When Ba5Ta4O15 in P-3m1 is calculated with HSE06 hybrid DFT, the computed band gap is 4.55 eV. Experiment gives it a band gap of 4.5 eV (powder, diffuse reflectance).

We ran r2SCAN meta-GGA on LiScIrSb in F4̄3m and found that its density is 9.20 g/cm³, its energy above competing phases is 37 meV/atom and its cohesive energy is 4.70 eV/atom.

We ran DFT (PBEsol) on FeIrSb₅Te in C2/m and found that its magnetic moment is 0.00 μB/atom.

When Mg₄HfS₆ in C2/m is calculated with r2SCAN meta-GGA, the bulk modulus is 68 GPa.

When NiPdCu₆Be in I4mm (spin-orbit: if heavy) is calculated with r2SCAN meta-GGA, the resistivity at 300 K of a square wire 8 nm wide in r2SCAN, with any correction for spin-orbit coupling is 13.3 μΩ cm.

We ran r2SCAN+rVV10 on the (11-20) surface of NaGaGeSi2As2 in R3m and found that its surface energy is 1.09 J/m2.

We ran r2SCAN+U on Cu2Ta4O11 in P21 and found that its density is 8.13 g/cm³.

We ran r2SCAN meta-GGA on LaY₂Mg in R3̄m and found that its bulk modulus is 34 GPa.

We ran Boltzmann equation in PET-MAD, on a structure that the potential relaxed and DFT didn't on CsGaO₂ in Pbca (temperature: 300) and found that its mean width of the phonons, as a share of their frequency, at 300 K by the Boltzmann equation in a learned potential is 9.04 %.

When CaGa₂Ge₂As₂ in R3̄m (wavelength: 850, thickness: 1000, diameter: 20, bias: 1, gap: HSE06, bands: hse06) is calculated with AMSET (on HSE06's bands), the mobility of electrons in the photodiode is 467.3 cm²/(V s) and the mobility of holes in the photodiode is 1188.0 cm²/(V s).

We ran r2SCANh, of the electrons alone, at long wavelengths on LuBiS₃ in Pnma and found that its birefringence is 0.032 and its refractive index is 2.757.

When YThB₅ in P2₁/c is calculated with r2SCAN, quasi-harmonic to first order, the mean linear thermal expansion at 300 K by r2SCAN is 5.3 10⁻⁶/K, the mean linear thermal expansion from 300 to 1000 K by r2SCAN is 7.1 10⁻⁶/K, the mean Grüneisen parameter at 300 K by r2SCAN is 1.07 and the thermal pressure coefficient at 300 K by r2SCAN is 2.19 MPa/K.

When Be₂PtS₃ in P4̄m2 (temperature: 300) is calculated with HSE06 hybrid DFT, the lattice thermal conductivity in its best direction at 300 K by the Boltzmann equation in HSE06 is 76.66 W/(m K), the mean lattice thermal conductivity with one isotope of each element at 300 K by the Boltzmann equation in HSE06 is 58.71 W/(m K), the share of the heat-carrying phonons' scattering that is by four-phonon collisions at 300 K by the Boltzmann equation in HSE06 is 4.9 %, the free path beyond which half of the heat is carried at 300 K by the Boltzmann equation in HSE06 is 171.8 nm, the lattice thermal conductivity along a at 300 K by the Boltzmann equation in HSE06 is 76.66 W/(m K) and the lattice thermal conductivity along b at 300 K by the Boltzmann equation in HSE06 is 76.66 W/(m K).

When CuGe2P3 in Imm2 is calculated with HSE06 hybrid DFT, the volume is 19.2 Å³/atom.

We ran r2SCAN meta-GGA on Cs₂CuVTe₃S in P1̄ and found that its lattice thermal conductivity in its best direction at 300 K by the Boltzmann equation in r2SCAN is 0.40 W/(m K).

When a NiAs₂O₆(21̄1̄2) slab in P3̄1m is calculated with r2SCAN+U, the surface energy is 1.18 J/m2.

When V₂P₂O₇ in C2/c is calculated with r2SCAN+U, the magnetic moment is 0.00 μB/atom.

We ran r2SCAN+rVV10 on ordered CdTe₀.₅Se₀.₅ in I4̄2d and found that its volume is 31.4 Å³/atom.

When Zn₂SiS₂ in R3m is calculated with r2SCAN meta-GGA, the density is 3.75 g/cm³ and the cohesive energy is 3.44 eV/atom.

We ran DD-RSH-CAM with spin-orbit coupling on CdGeN2 in I-42d and found that its computed band gap is 2.20 eV.

When ordered Ta₀.₇₅Nb₀.₂₅ in Pm3̄n is calculated with r2SCAN meta-GGA, the volume is 18.5 Å³/atom.

We ran r2SCAN meta-GGA on Y₃GaTe₆ in Cmc2₁ and found that its bulk modulus is 43 GPa.

When CdTe3 in Im-3m is calculated with r2SCAN+rVV10, the magnetic moment is 0.00 μB/atom.

When Ba2CdSe3 in Pnma is calculated with r2SCAN+rVV10, the volume is 31.0 Å³/atom. Experimentally, it has a volume of 30.79 Å³/atom (diffraction).